First-principles data

Cd3BiNAs2 (P-6m2, #187), under 1.5 GPa | DFT (LDA) | cell volume per atom: 24.7 Å3/atom
barium iron niobate (Ba2FeNbO6) (P4/mmm, #123), under biaxial strain of +0.75% in the (001) plane | MACE-MPA-0 (machine-learned potential) | strain energy Es: 1.219 meV per atom | average in-plane stress (σxx + σyy)/2 (tensile > 0): 1.842 GPa
MgSnSeTe (P4/mmm, #123), ε_[110] = +0.75%, uniaxial | DFT (PBE) | strain energy Es: 0.395 meV per atom | uniaxial tensile stress (negative in compression): 0.733 GPa
sodium sulphate-V, +3% [100] uniaxial strain, lateral dimensions fixed | PET-MAD-S 1.6 (machine-learned potential) | strain energy Es: 2.807 meV per atom | uniaxial tensile stress (negative in compression): 2.294 GPa
ordered Ga0.25Al0.75N (Cm, #8) | PET-MAD-S 1.6 (machine-learned potential) | cell volume per atom: 10.7 Å3/atom
Hf4ZrC5 (R-3m), +1% biaxial strain in the (0001) plane | PET-OMat-S (machine-learned potential) | strain energy Es: 3.716 meV per atom | average in-plane stress (σxx + σyy)/2 (tensile > 0): 4.705 GPa
silica (SiO2) (C2, #5), under biaxial strain of -1% in the (001) plane | PET-OMAD-S (machine-learned potential) | cell volume per atom: 17.0 Å3/atom [experiment: unstrained SiO2 (P3221): volume = 12.56 Å³/atom (298 K, diffraction)]
WTiO4 (Cmmm, #65), under biaxial strain of -1.5% in the (100) plane | DFT (PBEsol) | cell volume per atom: 10.5 Å3/atom
SbB3N4 (Pmm2, #25) | PBE+D3(BJ) | calculated bandgap energy: 0.00 eV
Mg2Zn3Cd3O8 (Pm, #6) | hybrid DFT (HSE06) | calculated Eg^dir: 2.078 eV
beryllium chloride (BeCl2) (P3121, #152) | DFT (PBEsol) | formation enthalpy: -1.44 eV atom⁻¹ [experiment: BeCl2 (phase not stated): formation enthalpy = -490.4 kJ/mol, or -1.694 eV/atom (298.15 K)]
Ga2AlSb3 (Cm, #8), ordered, space group Imm2 | hybrid DFT (HSE06) (remark: doubtful: it includes the strain energy of another functional's geometry) | energy relative to the Cc ordering: 0.020 meV per atom
wurtzite aluminum arsenide (P63mc, #186), under biaxial strain of +3% in the (0001) plane | PBE0 | calculated Eg^dir: 2.544 eV [experiment: unstrained AlAs (F-43m): smallest direct gap = 3.02 eV (at room temperature)]
Rb3Mn2FeF9 (P63/mmc) | DFT (r2SCAN) | calculated gap between occupied and unoccupied bands at the sampled k-points (may overestimate the band gap, reported as 0 below 0.1 eV): 1.04 eV
WVO4 (Pnc2) | RPBE (remark: doubtful) | formation enthalpy: -2.03 eV atom⁻¹
TiCo (Pm-3m), at 8 GPa | DFT (PBEsol) | cell volume per atom: 12.2 Å3/atom